Calculated properties

crystal, symmetry, system, method, remark, result, experimental value
stannite Cu2CdGeSe4, "I-42m, no. 121", "biaxial ε_∥ = -3.6%, (001) plane", GAM, -, strain energy 13.79 meV per atom; half-trace of the in-plane stress tensor (compression negative) -2.404 GPa, -
WPtNi, P4/nmm, -, DFT (LDA), -, mean density of states in a window of roughly ±0.2 eV centred on E_F 1.202 states/eV per atom; spin polarization around the Fermi energy -43.35 %; largest single-site spin moment (m_max) 0.450 μB, -
BaCd2O3, "P-3m1, no. 164", -, DFT-PBEsol, -, formation energy -1.5 eV atom⁻¹, -
MgZr2Ti, P4/mmm, -, DFT-PBEsol, -, "elastic constant C13 59.86 GPa; elastic constant C33 95.19 GPa; elastic constant C44 52.72 GPa; Poisson's ratio (Voigt–Reuss–Hill average) 0.294; isotropic aggregate V_P 5.024 km s⁻¹; speed of sound (shear waves, polycrystal) 2.714 km s⁻¹", -
Na2GeClBr3, "Immm, no. 71", -, DFT-HSE06, -, formation energy -1.2 eV atom⁻¹, -
HfMoCu, "P4/nmm, no. 129", -, MS-PBEl, -, mean density of states in a window of roughly ±0.2 eV centred on E_F 0.438 states/eV per atom, -
Rb4HIBr2, "P2/m, no. 10", -, DFT-r2SCAN, -, cell volume per atom 42 Å³/atom, -
InSnGaF6, "P3, no. 143", -, HSE06+BSE, -, binding energy E_b of the lowest-energy direct exciton 0.570 eV; lowest bright exciton energy 3.451 eV; refractive index at λ = 589 nm from the Bethe–Salpeter equation 2.072, -
PtCoO2, R-3m, +1.2% biaxial strain in the (0001) plane, DFT-PBEsol, -, wavenumber of the lowest-lying optical phonon at the Brillouin zone centre (negative if imaginary) 161.4 cm-1, -
zincblende MgSe, "F-43m, no. 216", "biaxial ε_∥ = -0.8%, (001) plane", SOGGA11, "doubtful: the cells may be in different spin or electronic states, so their differences needn't come from the stated change", strain energy 0.543 meV per atom; half-trace of the in-plane stress tensor (compression negative) -0.342 GPa, -
GaAlN2, "R-3m, no. 166", at 4 gigapascals, DD-RSH-CAM, -, calculated direct band gap 5.039 eV, -
Zr2Ir3In2, R-3m, -, r²SCAN+SOC, -, formation energy -0.7 eV atom⁻¹, -
TaPt, "Pmma, no. 51", -, DFT (LDA), -, cell volume per atom 16 Å³/atom, -
LaPdZnGe2, I-4m2, -1% biaxial strain in the (110) plane, DFT-HSE06, -, mean density of states in a window of roughly ±0.2 eV centred on E_F 0.188 states/eV per atom; strain energy 2.203 meV per atom; half-trace of the in-plane stress tensor (compression negative) -1.786 GPa, -
LaSeF, Cmcm, -, DD-RSH-CAM, -, calculated energy gap 4.4 eV, LaSeF (P4/nmm): band gap = 2.2 eV
NaAlBiH, P63mc, -, DFT-HSE06, -, calculated energy gap 1.4 eV, -
W3MoS7O, "Pm, no. 6", -, PET-OMAD-S+D3(BJ) (machine-learned potential), -, Voigt–Reuss–Hill shear modulus 50.89 GPa; Young's modulus (Voigt–Reuss–Hill average) 126.5 GPa; ω_max(Γ) of the simulation cell 550.1 cm-1; mixing enthalpy with respect to Pmm2 W3MoS8 and Pmm2 W3MoO8 47.70 meV per atom; Poisson's ratio (Voigt–Reuss–Hill average) 0.243, -
Mn2FeNi, "Pmm2, no. 25", at 4 gigapascals, MEAM (force field), -, cell volume per atom 12 Å³/atom, -
K3LaTb2S6, C2/m, -, CAM-B3LYP, -, largest single-site spin moment (m_max) 5.895 μB, -
RhPdO2, R-3m, "-3% uniaxial strain along [11-20], other dimensions held", DFT-HSE06, -, wavenumber of the lowest-lying optical phonon at the Brillouin zone centre (negative if imaginary) 154.3 cm-1, -
Al3B2P3N2, "R3m, no. 160", -, MACE-MPA-0 (machine-learned potential), -, wavenumber of the lowest-lying optical phonon at the Brillouin zone centre (negative if imaginary) -287.7 cm-1, -
TlAlS2, C2/c, -, DFT-r2SCAN, -, D_calc 4.779 g/cc; avg. NN distance r_NN 2.457 Å; a-axis length 9.893 Å; unit cell dimension b 8.561 Å; lattice constant c 5.974 Å; angle between the a and c axes of the conventional cell 125.7 deg, -
IrRhPt10, "I4/mmm, no. 139", -, DFT-HSE06, -, formation energy 0.0 eV atom⁻¹, -
MgHgS2, "P3m1, no. 156", -, TASK, -, hole conductivity effective mass (directional harmonic mean) 0.532 mₑ, -